K3VO4 (Fmm2), no spin / r2SCAN / volume: 17 Å³ per atom; vs observed: K3VO4 (I-42m): volume 17.82 Å³/atom (diffraction)
Ag3Pt (R-3m) / r²SCAN+rVV10 / volume: 16 Å³ per atom
Rb3CrF6 (Fm-3m) / r²SCAN+U / volume: 18 Å³ per atom
antiperovskite Na3OCl / PBE / volume: 19 Å³ per atom; vs observed: volume 18.18 Å³/atom (diffraction)
Sr3CaMn2O8 (P4mm) / r²SCAN+U / volume: 12 Å³ per atom
Sn3Mg (Pm-3m) / PBE / volume: 26 Å³ per atom
potassium hexaiodoplatinate (K2PtI6) (P4/mnc) / PBE / volume: 40 Å³ per atom; vs observed: volume 37.90 Å³/atom (diffraction)
HfMoO7Te (P3m1) / r2SCAN / volume: 15 Å³ per atom
POI2Br (C2/m) / rev-vdW-DF2 / volume: 33 Å³ per atom
Ba2NaRbCl6 (Fm-3m) / PBEsol / volume: 31 Å³ per atom
CaGeF6 (Fm-3m) / r2SCAN / volume: 16 Å³ per atom
Na3Cu2SbO6 (C2/m) / r2SCAN / volume: 11 Å³ per atom
NaCuC2O4 (P-1) / HSE06 / volume: 15 Å³ per atom
thallium cadmium fluoride (TlCdF3) (Pm-3m) / r2SCAN / volume: 17 Å³ per atom
Al8Mn4Eu (I4/mmm) / r2SCAN / volume: 16 Å³ per atom
VTiCs2Cl6 (P-3m1) / r²SCAN+U+rVV10 / volume: 28 Å³ per atom
AcLaN3 (I213) / r2SCAN / volume: 16 Å³ per atom
Nb2VO4 (P-3m1) / r2SCAN / volume: 11 Å³ per atom
Ru5B2P (I4/mcm) / r2SCAN / volume: 11 Å³ per atom
W2SrO7 (I4/mmm) / r2SCAN / volume: 13 Å³ per atom
(C2H6O)2(Br2) (C2) / r²SCAN+D4 / volume: 11 Å³ per atom
Cr3Ni3Cs4S8 (Cmm2) / PBE / volume: 27 Å³ per atom
AlCu2Mg2Li3 (I-4m2) / r2SCAN / volume: 16 Å³ per atom
SnSrAg2Te4 (I222) / r2SCAN / volume: 33 Å³ per atom
Al2RbAsO6 (P-31m) / r²SCAN+rVV10 / volume: 14 Å³ per atom
iron antimonate (FeSbO4) (Cmmm) / r2SCAN / volume: 11 Å³ per atom
NiTbSi (Pnma) / PBE / volume: 17 Å³ per atom
Ir3LaB2 (P6/mmm) / r2SCAN / volume: 14 Å³ per atom; vs observed: volume 13.82 Å³/atom (diffraction)
manganese(III) sulfate (Mn2(SO4)3) (P1) / r²SCAN+U / volume: 13 Å³ per atom
MnTi2Br6 (P-31m) / r²SCAN+U+rVV10 / volume: 27 Å³ per atom
NpLi4O5 (I4/m) / r2SCAN / volume: 10 Å³ per atom
strontium sulfate (SrSO4) (I41/a) / PBE / volume: 13 Å³ per atom; vs observed: SrSO4 (Pnma): volume 12.78 Å³/atom (diffraction)